{"formula": "YTiNbIr2", "sg": "I-4m2", "xc": "PBEsol", "enthalpy of formation [eV per atom]": -0.66}
{"formula": "NaBaP", "sg": "P4/nmm", "xc": "HSE06", "calculated band gap [eV]": 1.13}
{"formula": "LaHS2", "sg": "P21/m", "xc": "PBEsol+D3", "remark": "without LO-TO splitting", "ω_max(Γ) [cm-1]": 2525}
{"formula": "intermetallic Mg4RhPd2Au", "sg": "R-3m, no. 166", "case": "under uniaxial strain of -2% in the [0001] direction", "xc": "PBEsol", "V/N [Å³ per atom]": 15.5}
{"formula": "intermetallic LaAg2Al2", "sg": "I4/mmm, no. 139", "case": "under uniaxial strain of +3% in the [110] direction", "xc": "HSE06", "lowest q = 0 optical phonon frequency ν_opt (minus sign if imaginary) [cm-1]": 49.21}
{"formula": "zirconium nitride (Zr4N)", "sg": "Pm-3m, no. 221", "xc": "LDA", "remark": "doubtful: it includes the strain energy of another functional's geometry", "enthalpy of formation [eV per atom]": -0.97}
{"formula": "D019 WCo3", "sg": "P63/mmc", "xc": "r2SCAN+rVV10", "V/N [Å³ per atom]": 11.2, "experiment": "volume 11.69 Å³/atom (diffraction)"}
{"formula": "NaAg2InCl6", "sg": "R3", "case": "-4.5% biaxial strain in the (0001) plane, other dimensions held", "xc": "r²SCAN", "static dielectric constant ε0": 7.0}
{"formula": "intermetallic TiWAl", "sg": "P6_3/mmc, no. 194", "xc": "HISS", "calculated band gap [eV]": 0.00}
{"formula": "nickel palladium silicide (NiPd3Si8)", "sg": "Pm-3m, no. 221", "xc": "PBEsol", "V/N [Å³ per atom]": 15.2}
{"formula": "molybdenum indium oxide (MoInO4)", "sg": "Cmmm, no. 65", "xc": "MGGAC", "hole effective mass mh* harmonically averaged over directions [m_0]": 1.526, "maximum site-projected spin moment [μB]": 0.914}
{"formula": "intermetallic Pt2Cu5Ni", "sg": "I4/mmm, no. 139", "case": "ε_biax = +2% in the (100) plane", "xc": "r2SCAN+SOC", "V/N [Å³ per atom]": 12.6}
{"formula": "Ge2SSe3Sn2", "sg": "R3m, no. 160", "case": "+1.5% strain along [11-20], no Poisson relaxation", "xc": "PBEsol", "remark": "doubtful: it relaxed to a cell whose proportions differ from the given one's by over 8%", "strain energy [meV per atom]": 1.618, "uniaxial stress (tension positive) [GPa]": 1.455}
{"formula": "ScLaPt2Al2", "sg": "P-3m1", "xc": "vdW-DF3-opt1", "DOS near EF (about ±0.2 eV) [states/eV per atom]": 0.695}
{"formula": "Pb4GeSn3", "sg": "Amm2", "case": "-0.8% biaxial strain in the (010) plane", "xc": "r2SCAN+SOC", "DOS near EF (about ±0.2 eV) [states/eV per atom]": 0.112, "strain energy [meV per atom]": 0.960, "mean biaxial stress (tension positive) [GPa]": -0.537}
{"formula": "Ta2TiAlN2", "sg": "P4/nmm", "xc": "PET-MAD-S 1.6 (machine-learned potential)", "remark": "without LO-TO splitting", "ω_max(Γ) [cm-1]": 621}
{"formula": "Ga2Ge2O8Sr", "sg": "P-3, no. 147", "xc": "PBEsol", "c44 [GPa]": 24.82, "frequency of the highest optical mode at Γ in the computed cell [cm-1]": 1007, "Voigt-Reuss-Hill Poisson ratio ν_VRH": 0.347, "longitudinal sound velocity vl (polycrystalline) [km/s]": 5.478, "aggregate shear-wave velocity VS [km/s]": 2.654, "θD from elastic constants [K]": 358.7}
{"formula": "CuIn3S2Sb2", "sg": "P-4m2, no. 115", "xc": "PBEsol+D3(BJ)", "DOS near EF (about ±0.2 eV) [states/eV per atom]": 0.159}
{"formula": "Ga2GeTe", "sg": "I-42d, no. 122", "xc": "optPBE-vdW", "enthalpy of formation [eV per atom]": -0.21}
{"formula": "Sr2SSe", "sg": "P4/mmm", "xc": "PET-MAD-S 1.6+D3(BJ) (machine-learned potential)", "mean κ_lat (T = 300 K) [W m-1 K-1]": 10.35, "lattice thermal conductivity perpendicular to the c axis at 300 K [W m-1 K-1]": 10.74, "c-axis lattice thermal conductivity at 300 K [W m-1 K-1]": 9.570, "orientation-averaged phonon thermal conductivity at 300 K for isotopically pure material [W m-1 K-1]": 10.60}
{"formula": "MgPb2I6", "sg": "C2/m", "case": "+3% uniaxial strain along [010]", "xc": "LDA", "calculated band gap [eV]": 2.29}
{"formula": "cadmium mercury beryllium telluride (CdHgBe2Te4)", "sg": "P3m1, no. 156", "xc": "DD-r2SCANH", "calculated lowest direct bandgap [eV]": 1.529}
{"formula": "potassium aluminum selenide (KAlSe2)", "sg": "I4/mcm, no. 140", "xc": "r²SCAN", "remark": "doubtful", "hole effective mass mh* harmonically averaged over directions [m_0]": 1.208}
{"formula": "BaMgOS", "sg": "P63mc", "xc": "PBEsol+U+D4", "lowest q = 0 optical phonon frequency ν_opt (minus sign if imaginary) [cm-1]": 53.92, "direction-averaged optical dielectric constant": 4.201, "n∞ (orientational average)": 2.050, "birefringence (ne − no)": -0.097}
{"formula": "NiAu", "sg": "P4/nmm", "case": "at 8 GPa", "xc": "PBEsol", "lowest q = 0 optical phonon frequency ν_opt (minus sign if imaginary) [cm-1]": 90.01}
{"formula": "intermetallic SrCa3Ga2", "sg": "P4mm, no. 99", "xc": "PBEsol", "enthalpy of formation [eV per atom]": -0.31}
{"formula": "AsAu3Te4", "sg": "I-42m, no. 121", "case": "ε_biax = +1.5% in the (001) plane", "xc": "r²SCAN", "cell parameter a [Å]": 6.374, "unit-cell parameter c [Å]": 12.14, "calculated density [g/cc]": 7.917, "mean nearest-neighbour distance [Å]": 2.712, "smallest first-neighbour distance of arsenic [Å]": 2.731, "longest center-to-vertex distance in the As coordination polyhedron [Å]": 2.731}
{"formula": "AgHg2SScSe3", "sg": "Cm, no. 8", "xc": "AM05", "remark": "doubtful", "hole effective mass mh* harmonically averaged over directions [m_0]": 0.648}
{"formula": "IrO2", "sg": "P42/mnm", "case": "-2% uniaxial strain along [110]", "xc": "r²SCAN", "cell parameter a [Å]": 4.444, "unit-cell parameter c [Å]": 3.181, "calculated density [g/cc]": 11.85, "mean nearest-neighbour distance [Å]": 1.947, "smallest first-neighbour distance of iridium [Å]": 1.928, "longest center-to-vertex distance in the Ir coordination polyhedron [Å]": 1.999, "experiment": "unstrained IrO2 (rutile, P42/mnm): a = 4.49, c = 3.14 Å; unstrained IrO2 (tetragonal, P42/mnm): density 11.7 g/cm³ (298 K)"}
{"formula": "magnesium cadmium zinc selenide (Mg2CdZn2Se5)", "sg": "R3m, no. 160", "xc": "PET-OMat-S (machine-learned potential)", "lowest q = 0 optical phonon frequency ν_opt (minus sign if imaginary) [cm-1]": 26.29, "mean κ_lat (T = 300 K) [W m-1 K-1]": 5.280, "lattice thermal conductivity perpendicular to the c axis at 300 K [W m-1 K-1]": 6.221, "orientation-averaged phonon thermal conductivity at 300 K for isotopically pure material [W m-1 K-1]": 5.481}
{"formula": "PbCdSSe", "sg": "R3m", "xc": "HSE03", "calculated band gap [eV]": 1.09}
{"formula": "SSe3TaW", "sg": "P3m1, no. 156", "xc": "optB88-vdW", "lowest q = 0 optical phonon frequency ν_opt (minus sign if imaginary) [cm-1]": 21.04}